Simulation summary

Crystal  Space group  Case  Theory  Remark  Result  measured
GaAlN2  P-4m2  at 7.5 GPa  DFT (PBEsol)  -  average volume per atom 10.5 Å^3/atom  -
SrRuTeO$_{6}$  P312, No. 149  external pressure of 10 GPa  DFT (PBEsol)  -  average volume per atom 12.8 Å^3/atom  -
Rb3CrO3F3  R3  -  DFT (PBEsol)  -  second-order elastic constant C$_{33}$ 42.89 GPa; second-order elastic constant C$_{44}$ 13.85 GPa; polycrystalline Poisson's ratio ν (Hill average) 0.345; longitudinal sound speed in the polycrystalline material 3.506 km/s; transverse wave speed c$_{T}$ in a polycrystalline solid 1.706 km/s; Debye temperature Θ$_{D}$ from the average sound velocity 219.2 K  -
BaHgGa$_{2}$Al  I-4m2, No. 119  -  DFT (PBEsol)  -  average volume per atom 22.8 Å^3/atom  -
ZrCuSn  P6$_{3}$mc, No. 186  -  hybrid DFT (HSE06)  -  near-Fermi-level density of states (DOS, window half-width ≈ 0.2 eV) 0.370 states/eV per atom  -
BaCa$_{2}$I$_{6}$  R-3m, No. 166  using the BaPb$_{2}$I$_{6}$ cell parameters  HISS  -  calculated VBM–CBM gap 4.36 eV  -
In2Ga3P4Sb  R3m  -  DFT (PBEsol)  without LO-TO splitting  maximum zone-center phonon frequency (no LO-TO splitting) 360 cm^-1  -
CsMgAgS2  Cmme  -  r2SCAN+D3(BJ)  -  static ε$_{r}$ 8.3  -
PdAuPtSn$_{2}$  P3m1, No. 156  using the PdAuNiSn$_{2}$ cell parameters  hybrid DFT (HSE06)  -  near-Fermi-level density of states (DOS, window half-width ≈ 0.2 eV) 0.277 states/eV per atom  -
Cs$_{3}$ClI$_{2}$  P-3m1, No. 164  -  AM05  -  average volume per atom 53.7 Å^3/atom  -
CsNaIn2O2  Cm  -  hybrid DFT (HSE06)  -  transverse wave speed c$_{T}$ in a polycrystalline solid 1.540 km/s; Debye temperature Θ$_{D}$ from the average sound velocity 172.7 K  -
Ga$_{3}$AlP$_{2}$Sb$_{2}$  R3m, No. 160  -1.2% [11-20] uniaxial strain  r2SCAN+rVV10  -  average volume per atom 24.2 Å^3/atom  -
Zr3TiV2C6  P3m1  -  r2SCAN+SOC  -  average volume per atom 11.2 Å^3/atom  -
B$_{3}$As$_{2}$Sb  P-4m2, No. 115  using the B$_{3}$P$_{2}$Sb cell parameters  DFT (PBEsol)  -  minimum optical phonon frequency ω$_{min}$ at the Γ point (imaginary modes negative) 93.85 cm^-1  -
ScAg$_{3}$As$_{2}$O$_{8}$  C2/m, No. 12  +3% [010] uniaxial strain  DFT (r2SCAN)  -  distance from Sc to its farthest first-shell neighbor 2.140 Å; average lateral strain -0.742 %  -
copper(I) dicyanamide  Cmcm, No. 63  (001)-plane biaxial strain: +2%  HSE06+D3  -  average volume per atom 15.0 Å^3/atom  -
InSnF$_{5}$  Immm, No. 71  (001)-plane biaxial strain: -0.75%  BEEF-vdW  -  strain energy E$_{s}$ 0.998 meV per atom; avg. in-plane stress (+ = tension) -0.644 GPa  -
Al$_{4}$AsO$_{3}$  I4/mmm, No. 139  -  HISS  -  calculated VBM–CBM gap 0.00 eV  -
hcp cadmium  P6$_{3}$/mmc, No. 194  -1.5% [11-20] uniaxial strain  DFT (PBEsol)  doubtful  average band velocity magnitude at E$_{F}$ 11.88 10⁵ m/s; strain energy E$_{s}$ 1.074 meV per atom  -
Ga$_{4}$Al$_{3}$PAs$_{6}$  R3m, No. 160  +1.5% [0001] uniaxial strain  hybrid DFT (HSE06)  -  minimum optical phonon frequency ω$_{min}$ at the Γ point (imaginary modes negative) 38.88 cm^-1  -
Cr$_{2}$Fe  P-3m1, No. 164  external pressure of 2.5 GPa  DFT (r2SCAN)  doubtful  average volume per atom 12.0 Å^3/atom  -
PtCuAl  Imm2, No. 44  -  DFT (r2SCAN)  -  lattice constant a 2.795 Å; lattice parameter b 3.524 Å; unit-cell parameter c 8.213 Å; crystallographic density D$_{x}$ 11.72 g/cm3; mean nearest-neighbour distance 2.610 Å  -
In3AlN3As  Pmm2  -  DFT (PBEsol)  without LO-TO splitting  maximum zone-center phonon frequency (no LO-TO splitting) 557 cm^-1  -
In$_{2}$AlSbAs$_{2}$  Cm, No. 8  -  PET-OMAD-S (machine-learned potential)  -  Debye temperature Θ$_{D}$ from the average sound velocity 240.7 K  -
V$_{2}$Mn$_{3}$Al  Cmmm, No. 65  -  PET-OMat-S (machine-learned potential)  -  bulk elastic modulus 139 GPa  -
Zn$_{2}$Ge$_{2}$P$_{2}$SbAs  P1, No. 1  (001)-plane biaxial strain: +2.4%  DFT (PBEsol)  without LO-TO splitting  maximum zone-center phonon frequency (no LO-TO splitting) 352 cm^-1  -
magnesium metagermanate ilmenite  -  -  MACE-MPA-0 (machine-learned potential)  -  average volume per atom 10.1 Å^3/atom  volume 9.67 Å³/atom (diffraction)
Sc$_{3}$GaN$_{4}$  Cmmm, No. 65  -  hybrid DFT (HSE06)  -  formation energy per atom -1.58 eV per atom  -
Co$_{8}$B$_{3}$C  P422, No. 89  -  vdW-DF2  -  near-Fermi-level density of states (DOS, window half-width ≈ 0.4 eV) 1.007 states/eV per atom; spin polarization near the Fermi level -60.28 %; maximum site-projected spin moment 1.180 Bohr magnetons  -
Ga$_{4}$BAs$_{5}$  I-4m2, No. 119  +1% [100] uniaxial strain  CHGNet 0.3.0 (machine-learned potential)  without LO-TO splitting  maximum zone-center phonon frequency (no LO-TO splitting) 364 cm^-1  -
BaGaAlS$_{4}$  P4/nbm, No. 125  -  PET-MAD-S 1.6 (machine-learned potential)  -  bulk elastic modulus 34 GPa  -
MgHg$_{2}$Te$_{3}$  Imm2, No. 44  -  DFT (r2SCAN)  -  calculated VBM–CBM gap 0.58 eV  -